| Formula | Symmetry | Method | Site magnetic moment (max.) [μ_B] | net magnetization [T] | E(lowest non-FM order) − E(FM) [meV per magnetic atom] | experiment |
|---|---|---|---|---|---|---|
| LaFeTeO6 | P-31c | hybrid DFT (HSE06) | 4.06 | 0.00 | -2 | - |
| double perovskite LiLa2RuO6 | - | r²SCAN+U | 1.64 | 0.00 | -11 | ordered moment 2.2 μB (for Ru, give or take 0.2, by neutron diffraction) |